Simulation summary

PBEsol+DMFT run on Cu3CdCa4O8 in I4/mmm finished: calculated band gap Eg = 0.00 eV
HSE06 run on Pd5Y2SiGe in P4mm (remark: doubtful: it includes the strain energy of another functional's geometry) finished: E_mix (ref. Y2Pd5Si2 and Y2Pd5Ge2, both P4/mmm) = -1.297 meV per atom
PBEsol run on Mo2VCsO8 (10-10) in P-3m1, 14.7 Å film finished: IP = 4.16 eV
HSE06+D3 run on Sb2SeTe2 in P2/m, nanosheet, 1 layer finished: calculated band gap Eg = 0.92 eV [observed: bulk Sb2SeTe2 (R-3m): band gap = 0.34 eV (296 K, optical transmission)]
PBEsol+SOC run on Ag2Pt3, slab cut parallel to the (0001) plane, about 12 Å thick, with Ni for the outermost Pt finished: magnetic moment per atom = 0.21 μ_B/atom
r2SCAN run on Pt4Co in C2/m finished: density of states within about 0.4 eV of the Fermi energy = 0.969 states/eV per atom, spin polarization near the Fermi level = -28.94 %, maximum site-projected spin moment = 2.248 μ_B
HSE06 run on Au3Y2Ca (101) in P4/mmm, 10.1 Å film finished: calculated band gap Eg = 0.00 eV
vdW-DF3-opt2 run on SnZn2Au3Sc3 in Amm2 (remark: doubtful: it includes the strain energy of another functional's geometry) finished: E_form = -0.70 eV atom⁻¹
PET-OMat-S (machine-learned potential) run on HgPb2S2I2 in C2/m, neutral Pb vacancy, 35-atom cell, from the pure elements (remark: doubtful: it includes the strain energy of another functional's geometry) finished: formation enthalpy = 2.64 eV
PBEsol run on WMn3O6 in R3, neutral Mn vacancy (site 1 of 3), 40-atom cell finished: total spin moment ms of the cell = 23 μ_B, maximum site-projected spin moment = 4.060 μ_B
HSE06 run on HfAgKF6 in P312, neutral Ag interstitial, 27-atom cell finished: calculated largest energy gap near the Fermi level = 3.031 eV, calculated energy separation between the highest filled and lowest empty states = 1.012 eV, total spin moment ms of the cell = 1 μ_B, maximum site-projected spin moment = 0.232 μ_B
PBEsol run on Al5Pd4Mn in P4/mmm finished: magnetic moment per atom = 0.12 μ_B/atom
PBEsol run on NiTi3S6 (11-20) in R-3, 5.8 Å film finished: surface energy = 0.76 J m-2
r2SCAN run on Sn6Co4Mg (001) in I-42m, 9.3 Å film finished: WF = 4.74 eV
HSE06 run on VAlO4 (001) in C2/m, 6.0 Å film finished: EA = 4.22 eV
PBEsol run on KNa2YBr6 in R3 (remark: doubtful) finished: directional harmonic mean hole mass ⟨1/mh*⟩⁻¹ = 1.443 m_e